Simulation summary

pyrochlore Nd<sub>2</sub>Hf<sub>2</sub>O<sub>7</sub> by HSE06 hybrid DFT (remark: 4f levels left out) → calculated E<sub>g</sub> 5.52 eV [experiment: band gap = 5.0 eV (single crystal, ultraviolet absorption)]
PbCl2-type BaBrCl [Pnma] by r2SCAN+rVV10 → calculated E<sub>g</sub> 5.21 eV
monoclinic TlCu<sub>2</sub>Te<sub>3</sub> [Cc] by HSE06 hybrid DFT → calculated E<sub>g</sub> 0.00 eV
monoclinic Ba<sub>2</sub>Zn<sub>2</sub>ClF<sub>7</sub> [P2<sub>1</sub>/m] by HSE06 hybrid DFT → calculated E<sub>g</sub> 6.20 eV
monoclinic Bi<sub>8</sub>Ge<sub>7</sub>NbTe<sub>20</sub> [Cm] by HSE06 hybrid DFT → calculated E<sub>g</sub> 0.51 eV
orthorhombic HfZrAs [Pnnm] by r2SCAN meta-GGA → calculated E<sub>g</sub> 0.00 eV
monoclinic ordered CuIn<sub>0.125</sub>Ga<sub>0.875</sub>O<sub>2</sub> [C2/m] by r2SCANh → calculated E<sub>g</sub> 2.04 eV
orthorhombic GdMoC<sub>2</sub> [Pnma] by r2SCAN meta-GGA → calculated E<sub>g</sub> 0.00 eV
lanthanum thallium nitride La₂TlN [Cmcm] by r2SCAN meta-GGA → calculated E<sub>g</sub> 0.00 eV
CsCuTe3 [C2/c] by HSE06 hybrid DFT → calculated E<sub>g</sub> 0.88 eV
cubic CdSc<sub>2</sub>O<sub>4</sub> [Fd-3m] by HSE06 hybrid DFT → calculated E<sub>g</sub> 4.50 eV
monoclinic TmV<sub>3</sub>O<sub>9</sub> [C2/c] by HSE06 hybrid DFT (remark: 4f levels left out) → calculated E<sub>g</sub> 4.26 eV